Relaxed structures from a DFT study of vanadium (V, which isn't a vacancy) on W's site in WSe2 (P63/mmc)

They can include metastable forms and reference structures, such as a clean host or a free molecule. Learned potentials proposed many of the starting structures, and made any amorphous part.

A periodic cell (Se36VW17, charge +1), relaxed in r2SCAN+rVV10:
54
Lattice="9.9001 0 0 4.95 8.5737 0 0 0 13.1509" pbc="T T T"
Se 4.958 0.954 1.628
Se 3.3 3.811 1.633
Se 6.607 3.817 1.635
Se 4.957 6.673 1.636
Se 8.262 6.675 1.629
Se 11.553 6.676 1.628
Se 1.626 0.969 1.67
Se 8.286 0.974 1.669
Se 9.902 3.781 1.67
W 3.302 1.898 3.286
W 6.59 1.904 3.286
V 9.892 1.9 3.286
W 4.942 4.757 3.286
W 8.248 4.773 3.286
W 11.544 4.77 3.286
W 6.608 7.613 3.285
W 9.899 7.621 3.286
W 13.192 7.613 3.286
Se 1.623 0.973 4.902
Se 4.956 0.957 4.944
Se 8.285 0.976 4.902
Se 3.299 3.815 4.938
Se 6.606 3.819 4.936
Se 9.901 3.786 4.902
Se 4.956 6.676 4.935
Se 8.259 6.678 4.942
Se 11.553 6.678 4.944
Se 3.299 1.9 8.2
Se 6.601 1.9 8.201
Se 9.9 1.901 8.2
Se 4.949 4.758 8.202
Se 8.251 4.758 8.2
Se 11.549 4.758 8.2
Se 6.6 7.618 8.201
Se 9.9 7.617 8.202
Se 13.2 7.618 8.2
W 1.655 0.959 9.858
W 4.956 0.959 9.858
W 8.257 0.959 9.858
W 3.305 3.815 9.858
W 6.606 3.815 9.858
W 9.906 3.815 9.858
W 4.956 6.675 9.858
W 8.255 6.674 9.858
W 11.556 6.673 9.857
Se 3.296 1.906 11.517
Se 6.598 1.906 11.516
Se 9.897 1.907 11.517
Se 4.946 4.764 11.515
Se 8.248 4.764 11.516
Se 11.545 4.764 11.516
Se 6.597 7.624 11.516
Se 9.897 7.623 11.514
Se 13.197 7.624 11.516

A periodic cell (Se36VW17, charge +1, atomic moments summing to 1.8 μB), relaxed in r2SCAN+rVV10 with forces of up to 0.13 eV/Å left:
54
Lattice="9.9001 0 0 4.95 8.5737 0 0 0 13.1509" pbc="T T T"
Se 4.949 0.957 1.623
Se 3.307 3.815 1.624
Se 6.609 3.815 1.628
Se 4.957 6.679 1.628
Se 8.267 6.677 1.614
Se 11.547 6.668 1.621
Se 1.625 0.965 1.658
Se 8.284 0.971 1.669
Se 9.898 3.787 1.659
W 3.298 1.912 3.286
W 6.579 1.905 3.288
V 9.906 1.909 3.286
W 4.95 4.764 3.286
W 8.245 4.785 3.288
W 11.553 4.76 3.285
W 6.619 7.604 3.283
W 9.901 7.621 3.286
W 13.185 7.601 3.283
Se 1.625 0.966 4.912
Se 4.947 0.955 4.948
Se 8.282 0.974 4.902
Se 3.305 3.818 4.947
Se 6.61 3.816 4.944
Se 9.898 3.788 4.914
Se 4.957 6.679 4.941
Se 11.55 6.67 4.95
Se 8.264 6.681 4.957
Se 3.298 1.903 8.2
Se 6.599 1.902 8.199
Se 9.898 1.902 8.2
Se 4.948 4.76 8.202
Se 8.25 4.761 8.199
Se 11.548 4.76 8.198
Se 6.598 7.619 8.2
Se 9.898 7.619 8.203
Se 13.199 7.62 8.199
W 1.655 0.957 9.858
W 4.954 0.96 9.859
W 8.256 0.958 9.858
W 3.304 3.815 9.858
W 6.607 3.814 9.858
W 9.905 3.816 9.858
W 4.955 6.675 9.858
W 8.254 6.673 9.858
W 11.557 6.671 9.858
Se 3.296 1.904 11.518
Se 6.599 1.904 11.518
Se 9.897 1.904 11.517
Se 4.947 4.763 11.515
Se 8.248 4.762 11.517
Se 11.548 4.762 11.517
Se 6.598 7.621 11.518
Se 9.898 7.62 11.514
Se 13.197 7.621 11.517

A periodic cell (Se36VW17, charge -1), relaxed in r2SCAN+rVV10:
54
Lattice="9.9001 0 0 4.95 8.5737 0 0 0 13.1509" pbc="T T T"
Se 4.955 0.956 1.617
Se 3.3 3.814 1.626
Se 6.606 3.817 1.626
Se 4.955 6.675 1.627
Se 8.259 6.676 1.623
Se 11.552 6.676 1.618
Se 1.621 0.975 1.657
Se 8.286 0.977 1.658
Se 9.903 3.778 1.656
W 3.306 1.901 3.283
W 6.587 1.905 3.283
V 9.897 1.903 3.283
W 4.947 4.761 3.282
W 8.248 4.77 3.282
W 11.548 4.771 3.283
W 6.605 7.615 3.282
W 9.9 7.622 3.283
W 13.192 7.611 3.283
Se 1.621 0.974 4.909
Se 4.956 0.955 4.949
Se 8.287 0.976 4.908
Se 3.301 3.814 4.939
Se 6.606 3.817 4.939
Se 9.903 3.777 4.909
Se 4.956 6.674 4.938
Se 8.258 6.676 4.942
Se 11.553 6.675 4.948
Se 3.297 1.904 8.199
Se 6.599 1.904 8.199
Se 9.898 1.905 8.198
Se 4.948 4.762 8.2
Se 8.249 4.762 8.199
Se 11.548 4.761 8.199
Se 6.598 7.621 8.199
Se 9.899 7.621 8.2
Se 13.199 7.621 8.199
W 1.654 0.958 9.861
W 4.955 0.959 9.861
W 8.256 0.958 9.861
W 3.304 3.815 9.861
W 6.605 3.815 9.861
W 9.905 3.814 9.862
W 4.955 6.673 9.861
W 8.254 6.673 9.861
W 11.556 6.673 9.861
Se 3.298 1.903 11.524
Se 6.599 1.903 11.524
Se 9.899 1.903 11.524
Se 4.948 4.761 11.523
Se 8.249 4.761 11.524
Se 11.548 4.761 11.524
Se 6.599 7.62 11.524
Se 9.899 7.62 11.522
Se 13.199 7.62 11.524

A periodic cell (Se36VW17, atomic moments summing to 0.9 μB), relaxed in r2SCAN+rVV10 with forces of up to 0.11 eV/Å left:
54
Lattice="9.9001 0 0 4.95 8.5737 0 0 0 13.1509" pbc="T T T"
Se 4.956 0.955 1.625
Se 3.299 3.813 1.631
Se 6.607 3.817 1.632
Se 4.956 6.674 1.633
Se 8.26 6.677 1.626
Se 11.553 6.677 1.625
Se 1.624 0.971 1.665
Se 8.285 0.975 1.665
Se 9.902 3.782 1.666
W 3.304 1.899 3.286
W 6.59 1.904 3.286
V 9.893 1.901 3.286
W 4.943 4.758 3.286
W 8.248 4.773 3.286
W 11.546 4.771 3.285
W 6.607 7.613 3.285
W 9.9 7.621 3.286
W 13.193 7.612 3.286
Se 1.623 0.971 4.905
Se 4.956 0.955 4.947
Se 8.286 0.975 4.906
Se 3.299 3.813 4.941
Se 6.607 3.817 4.939
Se 9.902 3.783 4.906
Se 4.957 6.674 4.938
Se 8.259 6.677 4.945
Se 11.553 6.677 4.946
Se 3.298 1.902 8.198
Se 6.6 1.902 8.198
Se 9.899 1.903 8.198
Se 4.949 4.761 8.199
Se 8.25 4.76 8.198
Se 11.548 4.76 8.197
Se 6.599 7.62 8.198
Se 9.899 7.619 8.2
Se 13.199 7.62 8.198
W 1.655 0.958 9.859
W 4.955 0.959 9.858
W 8.256 0.958 9.858
W 3.304 3.815 9.858
W 6.606 3.815 9.858
W 9.905 3.815 9.858
W 4.955 6.674 9.858
W 8.255 6.673 9.858
W 11.556 6.673 9.858
Se 3.297 1.905 11.519
Se 6.599 1.905 11.519
Se 9.898 1.905 11.519
Se 4.947 4.763 11.517
Se 8.249 4.763 11.518
Se 11.547 4.763 11.519
Se 6.598 7.622 11.519
Se 9.898 7.621 11.517
Se 13.198 7.622 11.519

A periodic cell (Se76VW37, charge -1), relaxed in r2SCAN+rVV10:
114
Lattice="-11.5501 -8.5737 0 -13.2001 5.7158 0 -6.6001 0 -13.1509" pbc="T T T"
Se -16.53 -7.602 -11.499
Se -24.747 -4.763 -11.528
Se -21.446 -4.763 -11.529
Se -18.15 -4.796 -11.5
Se -14.852 -4.763 -11.529
Se -26.401 -1.906 -11.532
Se -23.098 -1.904 -11.528
Se -19.796 -1.904 -11.532
Se -16.502 -1.905 -11.532
Se -13.201 -1.904 -11.528
Se -9.9 -1.901 -11.532
Se -24.751 0.953 -11.528
Se -21.45 0.956 -11.528
Se -18.149 0.957 -11.527
Se -14.849 0.955 -11.529
Se -11.546 0.952 -11.532
Se -8.217 0.972 -11.498
Se -19.8 3.816 -11.529
Se -16.498 3.816 -11.532
V -18.15 -6.667 -9.866
W -14.842 -6.666 -9.865
W -26.397 -3.808 -9.865
W -23.096 -3.809 -9.865
W -19.802 -3.802 -9.865
W -16.495 -3.803 -9.865
W -13.2 -3.808 -9.865
W -24.749 -0.953 -9.865
W -11.549 -0.95 -9.865
W -8.252 -0.956 -9.865
W -21.445 -0.949 -9.865
W -18.147 -0.949 -9.865
W -14.853 -0.95 -9.865
W -23.101 1.911 -9.865
W -19.798 1.91 -9.865
W -16.496 1.912 -9.865
W -13.195 1.904 -9.865
W -9.904 1.908 -9.865
W -18.146 4.76 -9.865
Se -16.53 -7.601 -8.232
Se -21.446 -4.763 -8.201
Se -18.149 -4.796 -8.232
Se -14.852 -4.763 -8.201
Se -11.55 -4.762 -8.202
Se -26.401 -1.905 -8.198
Se -23.097 -1.904 -8.202
Se -19.796 -1.904 -8.199
Se -16.502 -1.905 -8.198
Se -13.201 -1.904 -8.202
Se -9.9 -1.9 -8.198
Se -21.45 0.956 -8.202
Se -18.148 0.957 -8.203
Se -14.849 0.955 -8.201
Se -11.546 0.953 -8.198
Se -8.217 0.973 -8.233
Se -19.799 3.816 -8.201
Se -16.498 3.816 -8.199
Se -13.197 3.811 -8.202
Se -18.149 -6.668 -4.956
Se -14.85 -6.668 -4.955
Se -11.55 -6.668 -4.953
Se -23.1 -3.81 -4.953
Se -19.8 -3.811 -4.955
Se -16.5 -3.811 -4.955
Se -13.2 -3.811 -4.953
Se -9.899 -3.81 -4.953
Se -21.45 -0.952 -4.953
Se -18.15 -0.953 -4.954
Se -14.849 -0.953 -4.953
Se -11.549 -0.952 -4.953
Se -8.249 -0.951 -4.955
Se -4.949 -0.951 -4.955
Se -19.8 1.906 -4.954
Se -16.5 1.906 -4.953
Se -13.199 1.906 -4.953
Se -9.899 1.906 -4.955
Se -14.85 4.764 -4.953
W -13.2 -7.621 -3.287
W -21.451 -4.763 -3.288
W -18.151 -4.764 -3.289
W -14.85 -4.764 -3.288
W -11.55 -4.764 -3.287
W -8.25 -4.764 -3.287
W -23.101 -1.905 -3.287
W -19.801 -1.906 -3.288
W -16.5 -1.907 -3.289
W -13.2 -1.907 -3.288
W -9.899 -1.906 -3.288
W -6.6 -1.905 -3.289
W -18.15 0.952 -3.288
W -14.85 0.952 -3.288
W -11.55 0.952 -3.289
W -8.25 0.952 -3.289
W -4.95 0.953 -3.288
W -16.5 3.811 -3.288
W -13.201 3.811 -3.287
Se -14.849 -6.668 -1.621
Se -11.549 -6.668 -1.621
Se -23.1 -3.809 -1.621
Se -19.8 -3.81 -1.623
Se -16.5 -3.811 -1.623
Se -13.199 -3.811 -1.621
Se -9.899 -3.81 -1.621
Se -6.599 -3.81 -1.623
Se -21.45 -0.953 -1.621
Se -18.149 -0.952 -1.623
Se -14.849 -0.953 -1.623
Se -11.549 -0.952 -1.623
Se -8.249 -0.952 -1.623
Se -4.949 -0.951 -1.623
Se -16.499 1.906 -1.623
Se -13.199 1.906 -1.622
Se -9.899 1.906 -1.623
Se -6.599 1.906 -1.623
Se -14.849 4.765 -1.621

A periodic cell (Se76VW37, atomic moments summing to 1 μB), relaxed in r2SCAN+rVV10:
114
Lattice="-11.5501 -8.5737 0 -13.2001 5.7158 0 -6.6001 0 -13.1509" pbc="T T T"
Se -16.522 -7.606 -11.489
Se -24.743 -4.765 -11.524
Se -21.443 -4.764 -11.524
Se -18.149 -4.788 -11.488
Se -14.853 -4.765 -11.523
Se -26.394 -1.909 -11.526
Se -23.096 -1.905 -11.523
Se -19.797 -1.896 -11.526
Se -16.502 -1.899 -11.527
Se -13.204 -1.907 -11.525
Se -9.906 -1.906 -11.527
Se -11.551 0.948 -11.527
Se -24.752 0.951 -11.524
Se -21.451 0.958 -11.524
Se -18.15 0.96 -11.524
Se -14.849 0.954 -11.525
Se -8.223 0.969 -11.488
Se -19.8 3.818 -11.524
Se -16.493 3.812 -11.526
V -18.15 -6.669 -9.862
W -14.834 -6.671 -9.861
W -26.392 -3.812 -9.861
W -23.089 -3.813 -9.861
W -19.8 -3.793 -9.861
W -16.495 -3.795 -9.861
W -13.203 -3.812 -9.861
W -24.745 -0.952 -9.861
W -11.553 -0.954 -9.862
W -8.259 -0.959 -9.862
W -21.448 -0.946 -9.861
W -18.147 -0.945 -9.861
W -14.849 -0.949 -9.861
W -23.102 1.907 -9.861
W -19.799 1.916 -9.862
W -16.495 1.909 -9.862
W -13.198 1.905 -9.862
W -9.91 1.903 -9.862
W -18.139 4.756 -9.862
Se -16.523 -7.606 -8.234
Se -21.443 -4.765 -8.2
Se -18.15 -4.789 -8.235
Se -14.853 -4.766 -8.199
Se -11.552 -4.764 -8.198
Se -26.394 -1.91 -8.197
Se -23.096 -1.906 -8.199
Se -19.797 -1.897 -8.197
Se -16.502 -1.899 -8.196
Se -13.204 -1.907 -8.198
Se -9.906 -1.906 -8.196
Se -11.552 0.948 -8.196
Se -21.451 0.958 -8.199
Se -18.15 0.96 -8.2
Se -14.849 0.954 -8.198
Se -8.224 0.968 -8.236
Se -19.8 3.818 -8.2
Se -16.493 3.812 -8.197
Se -13.193 3.809 -8.199
Se -18.149 -6.668 -4.953
Se -14.85 -6.668 -4.953
Se -11.549 -6.667 -4.952
Se -23.099 -3.809 -4.952
Se -19.798 -3.811 -4.953
Se -16.5 -3.811 -4.953
Se -13.199 -3.81 -4.951
Se -9.899 -3.81 -4.952
Se -21.449 -0.952 -4.952
Se -18.149 -0.952 -4.952
Se -14.849 -0.953 -4.952
Se -11.549 -0.952 -4.951
Se -8.249 -0.951 -4.953
Se -4.949 -0.951 -4.953
Se -19.799 1.906 -4.952
Se -16.499 1.907 -4.952
Se -13.199 1.907 -4.951
Se -9.899 1.906 -4.953
Se -14.849 4.765 -4.952
W -13.2 -7.621 -3.287
W -21.451 -4.763 -3.288
W -18.151 -4.764 -3.287
W -14.851 -4.764 -3.287
W -11.55 -4.764 -3.287
W -8.25 -4.764 -3.287
W -23.101 -1.905 -3.287
W -19.801 -1.906 -3.288
W -16.5 -1.907 -3.288
W -13.2 -1.907 -3.287
W -9.899 -1.906 -3.288
W -6.6 -1.905 -3.288
W -18.15 0.952 -3.288
W -14.85 0.952 -3.287
W -11.55 0.953 -3.287
W -8.25 0.953 -3.288
W -4.95 0.953 -3.287
W -16.501 3.811 -3.287
W -13.201 3.811 -3.286
Se -14.849 -6.669 -1.621
Se -11.55 -6.668 -1.622
Se -23.1 -3.809 -1.621
Se -19.8 -3.81 -1.623
Se -16.5 -3.811 -1.623
Se -13.199 -3.811 -1.621
Se -9.9 -3.811 -1.621
Se -6.6 -3.81 -1.623
Se -21.451 -0.953 -1.621
Se -18.15 -0.953 -1.623
Se -14.85 -0.953 -1.623
Se -11.549 -0.953 -1.623
Se -8.249 -0.952 -1.623
Se -4.95 -0.952 -1.623
Se -16.5 1.906 -1.623
Se -13.2 1.906 -1.623
Se -9.9 1.907 -1.623
Se -6.6 1.906 -1.622
Se -14.85 4.765 -1.621

A periodic cell (Se36VW17, charge +1, net moment 2 μB), relaxed in HSE06:
54
Lattice="9.9001 0 0 4.95 8.5737 0 0 0 13.1509" pbc="T T T"
Se 4.944 0.954 1.633
Se 3.309 3.817 1.632
Se 6.612 3.813 1.638
Se 4.957 6.684 1.639
Se 8.268 6.677 1.616
Se 11.543 6.663 1.628
Se 1.629 0.96 1.669
Se 8.274 0.966 1.682
Se 9.896 3.794 1.668
W 3.299 1.917 3.286
W 6.569 1.903 3.288
V 9.908 1.912 3.285
W 4.956 4.768 3.285
W 8.251 4.795 3.287
W 11.555 4.758 3.285
W 6.633 7.603 3.283
W 9.899 7.62 3.285
W 13.174 7.594 3.282
Se 1.629 0.961 4.9
Se 4.942 0.954 4.939
Se 8.273 0.968 4.888
Se 3.307 3.82 4.938
Se 6.613 3.815 4.934
Se 9.895 3.794 4.904
Se 4.956 6.684 4.93
Se 11.545 6.665 4.941
Se 8.266 6.68 4.954
Se 3.3 1.903 8.21
Se 6.599 1.902 8.21
Se 9.899 1.903 8.211
Se 4.95 4.761 8.212
Se 8.251 4.761 8.209
Se 11.548 4.76 8.209
Se 6.599 7.62 8.21
Se 9.899 7.62 8.212
Se 13.2 7.621 8.209
W 1.655 0.957 9.859
W 4.954 0.959 9.86
W 8.255 0.957 9.859
W 3.304 3.814 9.859
W 6.606 3.814 9.858
W 9.904 3.815 9.859
W 4.954 6.675 9.859
W 8.254 6.672 9.859
W 11.555 6.672 9.858
Se 3.297 1.905 11.509
Se 6.6 1.905 11.509
Se 9.898 1.905 11.507
Se 4.948 4.764 11.506
Se 8.249 4.763 11.508
Se 11.548 4.763 11.508
Se 6.599 7.622 11.508
Se 9.899 7.621 11.506
Se 13.197 7.621 11.508

A periodic cell (Se36VW17, net moment 1 μB), relaxed in HSE06 with forces of up to 0.12 eV/Å left:
54
Lattice="9.9001 0 0 4.95 8.5737 0 0 0 13.1509" pbc="T T T"
Se 4.955 0.955 1.634
Se 3.298 3.812 1.64
Se 6.606 3.816 1.642
Se 4.956 6.673 1.642
Se 8.259 6.676 1.636
Se 11.552 6.676 1.634
Se 1.623 0.97 1.675
Se 8.284 0.974 1.674
Se 9.901 3.782 1.675
W 3.305 1.9 3.286
W 6.59 1.905 3.286
V 9.894 1.901 3.286
W 4.944 4.759 3.285
W 8.248 4.774 3.286
W 11.546 4.771 3.285
W 6.607 7.614 3.285
W 9.9 7.622 3.285
W 13.194 7.613 3.286
Se 1.622 0.971 4.896
Se 4.955 0.955 4.937
Se 8.285 0.974 4.897
Se 3.298 3.813 4.931
Se 6.606 3.817 4.929
Se 9.901 3.783 4.896
Se 4.956 6.673 4.929
Se 8.258 6.676 4.935
Se 11.552 6.676 4.937
Se 3.299 1.903 8.207
Se 6.601 1.903 8.207
Se 9.9 1.904 8.207
Se 4.95 4.761 8.209
Se 8.251 4.761 8.207
Se 11.549 4.761 8.207
Se 6.6 7.62 8.208
Se 9.9 7.62 8.209
Se 13.2 7.62 8.207
W 1.654 0.957 9.859
W 4.954 0.958 9.858
W 8.255 0.957 9.858
W 3.303 3.814 9.858
W 6.605 3.814 9.858
W 9.905 3.814 9.858
W 4.954 6.673 9.858
W 8.254 6.673 9.858
W 11.555 6.672 9.858
Se 3.298 1.905 11.51
Se 6.6 1.905 11.509
Se 9.899 1.906 11.51
Se 4.949 4.763 11.508
Se 8.25 4.763 11.509
Se 11.548 4.763 11.509
Se 6.599 7.623 11.509
Se 9.899 7.622 11.508
Se 13.199 7.623 11.509

A periodic cell (Se36VW17, charge +1), relaxed in HSE06:
54
Lattice="9.9001 0 0 4.95 8.5737 0 0 0 13.1509" pbc="T T T"
Se 4.957 0.953 1.638
Se 3.299 3.81 1.643
Se 6.606 3.816 1.644
Se 4.957 6.672 1.645
Se 8.261 6.675 1.638
Se 11.552 6.675 1.637
Se 1.625 0.968 1.679
Se 8.285 0.973 1.679
Se 9.901 3.78 1.679
W 3.303 1.899 3.286
W 6.59 1.905 3.286
V 9.893 1.901 3.286
W 4.943 4.758 3.286
W 8.249 4.774 3.286
W 11.545 4.771 3.286
W 6.609 7.614 3.285
W 9.9 7.622 3.286
W 13.193 7.613 3.286
Se 1.622 0.972 4.892
Se 4.955 0.957 4.934
Se 8.284 0.976 4.893
Se 3.298 3.814 4.929
Se 6.605 3.819 4.927
Se 9.9 3.785 4.893
Se 4.955 6.675 4.926
Se 8.258 6.678 4.933
Se 11.551 6.678 4.934
Se 3.3 1.9 8.21
Se 6.601 1.901 8.21
Se 9.901 1.901 8.209
Se 4.95 4.759 8.211
Se 8.252 4.758 8.21
Se 11.55 4.758 8.209
Se 6.601 7.619 8.21
Se 9.901 7.618 8.211
Se 13.201 7.618 8.21
W 1.654 0.958 9.858
W 4.955 0.958 9.858
W 8.256 0.958 9.858
W 3.304 3.815 9.858
W 6.606 3.815 9.858
W 9.905 3.814 9.858
W 4.955 6.674 9.858
W 8.255 6.673 9.858
W 11.556 6.673 9.857
Se 3.297 1.907 11.507
Se 6.598 1.907 11.507
Se 9.898 1.908 11.507
Se 4.947 4.765 11.505
Se 8.249 4.765 11.506
Se 11.546 4.765 11.506
Se 6.598 7.625 11.507
Se 9.898 7.623 11.505
Se 13.197 7.624 11.506

A periodic cell (Se36VW17, charge +1, net moment 2 μB), relaxed in DD-RSH-CAM:
54
Lattice="9.9001 0 0 4.95 8.5737 0 0 0 13.1509" pbc="T T T"
Se 4.945 0.955 1.631
Se 3.31 3.817 1.628
Se 6.613 3.813 1.633
Se 4.958 6.685 1.633
Se 8.269 6.677 1.611
Se 11.543 6.663 1.625
Se 1.635 0.956 1.663
Se 8.267 0.961 1.674
Se 9.895 3.8 1.663
W 3.299 1.917 3.286
W 6.569 1.904 3.288
V 9.903 1.908 3.285
W 4.957 4.769 3.285
W 8.251 4.797 3.287
W 11.556 4.759 3.285
W 6.635 7.602 3.283
W 9.899 7.62 3.285
W 13.176 7.593 3.282
Se 1.635 0.957 4.906
Se 4.942 0.954 4.941
Se 8.266 0.964 4.896
Se 3.308 3.82 4.942
Se 6.614 3.815 4.939
Se 9.895 3.8 4.909
Se 4.957 6.686 4.935
Se 11.546 6.666 4.944
Se 8.267 6.681 4.959
Se 3.3 1.903 8.206
Se 6.599 1.902 8.206
Se 9.899 1.903 8.207
Se 4.949 4.761 8.209
Se 8.251 4.761 8.205
Se 11.548 4.76 8.205
Se 6.599 7.62 8.206
Se 9.899 7.62 8.208
Se 13.2 7.62 8.205
W 1.655 0.956 9.859
W 4.954 0.959 9.86
W 8.255 0.957 9.859
W 3.304 3.814 9.859
W 6.606 3.813 9.858
W 9.904 3.816 9.858
W 4.954 6.676 9.859
W 8.254 6.672 9.859
W 11.556 6.672 9.858
Se 3.296 1.905 11.513
Se 6.6 1.905 11.513
Se 9.898 1.905 11.511
Se 4.948 4.763 11.509
Se 8.249 4.763 11.512
Se 11.548 4.763 11.511
Se 6.599 7.622 11.512
Se 9.899 7.62 11.51
Se 13.197 7.621 11.512

A periodic cell (Se36VW17, net moment 1 μB), relaxed in DD-RSH-CAM with forces of up to 0.11 eV/Å left:
54
Lattice="9.9001 0 0 4.95 8.5737 0 0 0 13.1509" pbc="T T T"
Se 4.955 0.955 1.633
Se 3.297 3.812 1.633
Se 6.609 3.816 1.634
Se 4.955 6.676 1.633
Se 8.261 6.678 1.622
Se 11.551 6.677 1.629
Se 1.636 0.96 1.672
Se 8.274 0.967 1.668
Se 9.899 3.799 1.673
W 3.307 1.9 3.285
W 6.588 1.906 3.285
V 9.892 1.899 3.285
W 4.944 4.759 3.285
W 8.244 4.786 3.285
W 11.547 4.776 3.285
W 6.615 7.603 3.285
W 9.898 7.62 3.285
W 13.192 7.608 3.285
Se 1.636 0.959 4.898
Se 4.955 0.954 4.938
Se 8.274 0.966 4.902
Se 3.297 3.812 4.938
Se 6.609 3.815 4.937
Se 9.899 3.799 4.898
Se 4.956 6.676 4.936
Se 8.261 6.677 4.949
Se 11.551 6.677 4.941
Se 3.299 1.903 8.203
Se 6.6 1.903 8.203
Se 9.899 1.904 8.204
Se 4.949 4.762 8.206
Se 8.25 4.761 8.203
Se 11.549 4.762 8.203
Se 6.599 7.621 8.204
Se 9.9 7.621 8.205
Se 13.199 7.621 8.203
W 1.654 0.957 9.859
W 4.954 0.958 9.859
W 8.255 0.957 9.859
W 3.303 3.814 9.859
W 6.605 3.814 9.859
W 9.905 3.814 9.858
W 4.954 6.674 9.859
W 8.254 6.673 9.859
W 11.555 6.673 9.859
Se 3.298 1.904 11.515
Se 6.599 1.904 11.514
Se 9.899 1.905 11.514
Se 4.949 4.762 11.512
Se 8.25 4.763 11.514
Se 11.548 4.763 11.514
Se 6.599 7.622 11.514
Se 9.9 7.621 11.513
Se 13.199 7.622 11.514

A periodic cell (Se36VW17, charge -1), relaxed in DD-RSH-CAM:
54
Lattice="9.9001 0 0 4.95 8.5737 0 0 0 13.1509" pbc="T T T"
Se 4.954 0.956 1.623
Se 3.301 3.814 1.631
Se 6.605 3.816 1.631
Se 4.955 6.674 1.631
Se 8.257 6.675 1.63
Se 11.552 6.675 1.624
Se 1.616 0.977 1.668
Se 8.29 0.978 1.669
Se 9.902 3.773 1.667
W 3.307 1.905 3.283
W 6.588 1.908 3.283
V 9.897 1.903 3.283
W 4.948 4.762 3.283
W 8.246 4.768 3.283
W 11.552 4.77 3.283
W 6.602 7.615 3.283
W 9.901 7.622 3.283
W 13.196 7.61 3.283
Se 1.616 0.977 4.899
Se 4.954 0.955 4.943
Se 8.291 0.978 4.897
Se 3.301 3.814 4.935
Se 6.605 3.816 4.935
Se 9.903 3.772 4.899
Se 4.955 6.673 4.935
Se 8.257 6.675 4.936
Se 11.553 6.674 4.942
Se 3.298 1.905 8.204
Se 6.6 1.905 8.204
Se 9.899 1.905 8.204
Se 4.949 4.763 8.206
Se 8.249 4.762 8.205
Se 11.548 4.762 8.204
Se 6.599 7.621 8.205
Se 9.899 7.621 8.206
Se 13.199 7.621 8.204
W 1.654 0.957 9.861
W 4.954 0.958 9.861
W 8.255 0.957 9.861
W 3.303 3.814 9.861
W 6.605 3.814 9.861
W 9.904 3.814 9.861
W 4.954 6.673 9.861
W 8.254 6.672 9.861
W 11.555 6.672 9.861
Se 3.298 1.904 11.517
Se 6.6 1.904 11.517
Se 9.899 1.904 11.517
Se 4.949 4.762 11.516
Se 8.25 4.762 11.517
Se 11.549 4.762 11.517
Se 6.599 7.621 11.517
Se 9.9 7.62 11.516
Se 13.2 7.621 11.517

A periodic cell (Se36VW17, charge +1), relaxed in DD-RSH-CAM:
54
Lattice="9.9001 0 0 4.95 8.5737 0 0 0 13.1509" pbc="T T T"
Se 4.957 0.954 1.633
Se 3.3 3.811 1.636
Se 6.606 3.816 1.639
Se 4.957 6.672 1.639
Se 8.26 6.675 1.635
Se 11.553 6.675 1.632
Se 1.62 0.972 1.68
Se 8.29 0.976 1.679
Se 9.902 3.774 1.68
W 3.304 1.901 3.286
W 6.589 1.907 3.286
V 9.89 1.898 3.286
W 4.942 4.757 3.285
W 8.249 4.773 3.286
W 11.547 4.77 3.285
W 6.607 7.614 3.285
W 9.901 7.622 3.286
W 13.195 7.612 3.285
Se 1.617 0.975 4.891
Se 4.955 0.957 4.939
Se 8.289 0.978 4.892
Se 3.298 3.815 4.935
Se 6.606 3.819 4.932
Se 9.901 3.779 4.891
Se 4.956 6.674 4.931
Se 8.258 6.678 4.936
Se 11.553 6.678 4.938
Se 3.299 1.901 8.205
Se 6.601 1.901 8.206
Se 9.9 1.902 8.205
Se 4.95 4.76 8.207
Se 8.251 4.759 8.205
Se 11.549 4.759 8.204
Se 6.601 7.619 8.206
Se 9.9 7.619 8.206
Se 13.2 7.619 8.205
W 1.655 0.958 9.859
W 4.955 0.958 9.859
W 8.256 0.958 9.858
W 3.304 3.815 9.858
W 6.606 3.815 9.858
W 9.905 3.815 9.858
W 4.955 6.674 9.858
W 8.255 6.673 9.858
W 11.555 6.673 9.858
Se 3.297 1.906 11.513
Se 6.599 1.907 11.512
Se 9.898 1.907 11.512
Se 4.947 4.764 11.51
Se 8.249 4.765 11.511
Se 11.546 4.765 11.512
Se 6.598 7.624 11.512
Se 9.899 7.623 11.511
Se 13.197 7.624 11.511

A periodic cell (Se36VW17, charge -1), relaxed in HSE06:
54
Lattice="9.9001 0 0 4.95 8.5737 0 0 0 13.1509" pbc="T T T"
Se 4.954 0.956 1.629
Se 3.3 3.814 1.637
Se 6.605 3.816 1.637
Se 4.955 6.674 1.637
Se 8.257 6.675 1.634
Se 11.551 6.674 1.63
Se 1.622 0.973 1.669
Se 8.284 0.974 1.67
Se 9.902 3.78 1.668
W 3.307 1.903 3.284
W 6.588 1.907 3.284
V 9.897 1.903 3.284
W 4.949 4.763 3.284
W 8.247 4.771 3.284
W 11.55 4.771 3.284
W 6.605 7.614 3.284
W 9.901 7.622 3.284
W 13.195 7.61 3.284
Se 1.622 0.972 4.899
Se 4.954 0.955 4.939
Se 8.284 0.974 4.898
Se 3.3 3.813 4.93
Se 6.606 3.816 4.93
Se 9.902 3.78 4.899
Se 4.955 6.673 4.93
Se 8.257 6.675 4.933
Se 11.552 6.674 4.938
Se 3.299 1.905 8.209
Se 6.6 1.905 8.209
Se 9.899 1.905 8.208
Se 4.949 4.763 8.21
Se 8.25 4.763 8.209
Se 11.549 4.762 8.209
Se 6.599 7.621 8.209
Se 9.9 7.621 8.21
Se 13.2 7.622 8.209
W 1.654 0.957 9.86
W 4.954 0.958 9.86
W 8.255 0.957 9.86
W 3.303 3.814 9.86
W 6.605 3.814 9.86
W 9.904 3.814 9.86
W 4.954 6.673 9.86
W 8.254 6.672 9.86
W 11.555 6.672 9.86
Se 3.299 1.904 11.512
Se 6.601 1.904 11.512
Se 9.9 1.904 11.512
Se 4.949 4.762 11.511
Se 8.25 4.762 11.512
Se 11.549 4.762 11.512
Se 6.599 7.621 11.512
Se 9.9 7.62 11.51
Se 13.2 7.621 11.512
